HSE06 hybrid DFT run on SnMn2S3 in P-3m1 finished: calculated band gap = 1.4 eV
DD-r2SCANH with spin-orbit coupling run on La2NBr3 in Ibam finished: calculated band gap = 4.9 eV
HSE06 hybrid DFT run on AlGeS3 in R-3 finished: calculated band gap = 2.8 eV
HSE06 hybrid DFT run on PNO4 in P21/c finished: calculated band gap = 3.9 eV
HSE06 hybrid DFT run on TlSbSe2 in R-3m finished: calculated band gap = 0.2 eV [lab value: TlSbSe2 (monoclinic, P21): band gap = 0.82 eV (single crystal)]
HSE06 hybrid DFT run on URh2O6 in P-31m finished: calculated band gap = 1.6 eV
HSE06 hybrid DFT run on Cs3SiS3 in C2/m finished: calculated band gap = 3.4 eV
HSE06 hybrid DFT run on Sn3Te2I2 in R-3m finished: calculated band gap = 0.9 eV
HSE06+D3 run on InBiSe3 in R-3m, nonmagnetic calculation finished: calculated band gap = 0.9 eV [lab value: InBiSe3 (alloy, R-3m): band gap = 0.85 eV (film, optical)]
HSE06 hybrid DFT run on BiO(NO3) in Aem2 finished: calculated band gap = 4.2 eV
HSE06 hybrid DFT run on Sn3O4 in C2/m finished: calculated band gap = 1.9 eV [lab value: Sn3O4 (phase not stated): band gap = 2.9 eV (approximate value)]
r2SCAN meta-GGA run on GaLiTeCl2 in Pmn21 finished: calculated band gap = 2.7 eV